Calculated properties

β-Bi2O3, uniaxial strain ∥ [110]: +0.5%
functional: MACE-MPA-0+D3(BJ) (machine-learned potential)
volume per atom: 17.4 Å3/atom
measured: unstrained Bi2O3 (P-421c): volume = 16.91 Å³/atom (diffraction)

ordered Hf0.5Zr0.5 [P-6m2], ε_biax = +1% in the (0001) plane
functional: r2SCAN meta-GGA
volume per atom: 23.2 Å3/atom